Calculated properties

1. Al₂CS (11-20) surface (R3m, no. 160), film thickness 13.8 Å: HSE06@PBE CBM depth below vacuum 3.58 eV
2. cadmium dichloride (CdCl₂) (R-3m, no. 166), free-standing 2D crystal, 2-layer stack: LAK CBM depth below vacuum 3.81 eV
3. GeSb₂STe₃ (R3m, no. 160), free-standing 2D crystal, 1 layer thick: LDA (remark: doubtful) CBM depth below vacuum 4.66 eV
4. gallium monotelluride (GaTe), free-standing 2D crystal: r2SCAN CBM depth below vacuum 3.45 eV
5. Sb4Se3Te3 (Pm), sheet, 1 layer: LDA (remark: doubtful) CBM depth below vacuum 4.41 eV
6. MoSTe, free-standing 2D crystal: WC (remark: doubtful) CBM depth below vacuum 4.09 eV
7. cadmium(II) telluride (CdTe), (110) surface, film thickness 4.7 Å: HSE06 CBM depth below vacuum 3.22 eV [measured: CdTe (F-43m): electron affinity = 4.28 eV]
8. YIn₂GaN₄ (010) surface (Cm, no. 8), film thickness 7.1 Å: PBE CBM depth below vacuum 3.60 eV
9. zircon-type lutetium(III) phosphate (110) surface, film thickness 7.2 Å: PBE+D3 CBM depth below vacuum 2.71 eV
10. barium yttrium niobate (Ba₂YNbO₆) (Fm-3m, no. 225), (110) surface, film thickness 6.0 Å: PBEsol CBM depth below vacuum 2.73 eV
11. H₂P₂ZrO₆ (P-3m1, no. 164), free-standing 2D crystal, 1 layer thick: rVV10 CBM depth below vacuum 2.29 eV
12. Zn₅S₄Te (100) surface (I-4m2, no. 119), film thickness 5.9 Å: LDA CBM depth below vacuum 3.80 eV
13. Si₂CN₄ (100) surface (Aea2, no. 41), film thickness 11.0 Å: PBEsol CBM depth below vacuum 2.90 eV
14. thortveitite-type Mg2As2O7 (C2/m), (110) surface, 15.5 Å film: r2SCAN CBM depth below vacuum 3.67 eV
15. MgCdCl₄ (C2/m, no. 12), free-standing 2D crystal, 1 layer thick: HSE06@PBE CBM depth below vacuum 3.28 eV
16. wurtzite cadmium monoxide (10-10) surface (P6₃mc, no. 186), film thickness 12.4 Å: LDA CBM depth below vacuum 5.71 eV